DFT results

Y₂InP (R3̄m) by PBEsol -> average volume per atom 25.3 Å3/atom
Ta₂Nb₂Mn (Fmmm) by HISS -> average volume per atom 16.5 Å3/atom
Cu2AlBSe4 (I-4) by rVV10+U -> average volume per atom 20.2 Å3/atom
Cd2Hg2ZnS5 (R3m), -0.75% biaxial strain in the (0001) plane by PET-OMAD-S (machine-learned potential) -> average volume per atom 23.6 Å3/atom
wurtzite-derived Mg₂SbN₃ by AM05 -> average volume per atom 13.9 Å3/atom
V₂MoS₅Te (P3m1) by HSE06+D3(BJ) -> average volume per atom 17.4 Å3/atom
AuGaS2 (R-3m) by HSE06 -> average volume per atom 20.2 Å3/atom
RbKSe (Pnma) by MACE-MPA-0 (machine-learned potential) -> average volume per atom 36.8 Å3/atom
PtS (P4₂/m), (001) plane strained biaxially by -1.5% by GFN1-xTB (tight binding) -> average volume per atom 17.6 Å3/atom [measured: unstrained PtS (P42/mmc): volume = 18.36 Å³/atom (diffraction)]
LaYTl2S4 (P2/m) by LDA -> average volume per atom 25.8 Å3/atom
K2AuH (R-3m) by PBEsol -> average volume per atom 27.9 Å3/atom
Mg4CuAg3Al4 (P2/m) by r2SCAN -> average volume per atom 17.4 Å3/atom